trigonal As<sub>3</sub>TeS<sub>2</sub> in P-3m1 by HSE06+D3(BJ) → calculated band gap 0.66 eV
HfZrS<sub>2</sub>Te<sub>2</sub>, ultrathin sheet, +0.5% uniaxial strain in its plane, at right angles to a shortest lattice vector by DFT-r2SCAN (remark: doubtful) → work function 5.06 eV
tetragonal Ru<sub>2</sub>Al<sub>3</sub> in I4/mmm by CHGNet 0.3.0 (machine-learned potential) → volume 13.9 Å³/atom
orthorhombic chlorine in Pbca, at 2 GPa by r²SCAN+rVV10 → volume 23.3 Å³/atom; vs expt.: Cl (Cmce) at ambient pressure: volume 27.89 Å³/atom (55 K, diffraction)
MgCdSi2As4 in Ama2 by DFT-r2SCAN → density of states within about 0.4 eV of the Fermi level 0.152 states/eV per atom, energy relative to the I-4 order 114.3 meV/atom
chalcopyrite cadmium silicon arsenide, at 1 GPa by SCAN+rVV10 → volume 23.3 Å³/atom
monoclinic Co<sub>3</sub>Cu<sub>7</sub> in Cm by DFT-HSE06 → net magnetic moment 0.60 μB/atom
orthorhombic RhPb<sub>2</sub> in Fddd by PET-MAD-S 1.6 (machine-learned potential) → volume 22.5 Å³/atom; vs expt.: RhPb2 (I4/mcm): volume 21.64 Å³/atom (diffraction)
orthorhombic CdHgSeTe in Pmm2, +1% biaxial strain in the (010) plane by DFT-r2SCAN → longest distance from Hg to its first shell of neighbours 2.823 Å, strain normal to the (010) plane -0.924 %
monoclinic C<sub>2</sub>H<sub>6</sub>Hg in P2<sub>1</sub>/c, at 1.5 GPa by HLE17 → hole mass (harmonic mean over directions) 2.119 m_e
tetragonal Sc<sub>5</sub>IrIn<sub>4</sub> in P4/mmm, +0.5% biaxial strain in the (001) plane by vdW-DF-C09 → density of states within about 0.2 eV of the Fermi level 0.793 states/eV per atom
rhombohedral Mn<sub>2</sub>Pd<sub>4</sub>InPb in R-3m by DFT-PBEsol → net magnetic moment 1.05 μB/atom
trigonal Sn<sub>2</sub>Ta<sub>2</sub>SSe<sub>7</sub> in P3m1, -0.8% biaxial strain in the (0001) plane by r²SCAN+D3(BJ) → strain normal to the (0001) plane 0.474 %
zinc-blende MgSe in F-43m, +3.38% shear strain between [001] and [110] by DFT-r2SCAN → mean electron effective mass 0.21 m_e
triclinic arsenic sulfoiodide in P-1 by MACE-MPA-0+D3(BJ) (machine-learned potential) (remark: doubtful) → volume 27.7 Å³/atom
CuAu-ordered copper indium sulfide, -0.8% biaxial strain in the (001) plane by GW (G0W0 from HSE06) → onset of strong absorption (10 per μm) 2.434 eV, reflectance at 589 nm 23.26 %, refractive index at 589 nm 2.815, extinction coefficient at 589 nm 0.344, refractive index at 193 nm 2.518, extinction coefficient at 193 nm 1.434; vs expt.: unstrained CuInS2 (chalcopyrite, I-42d): refractive index 2.6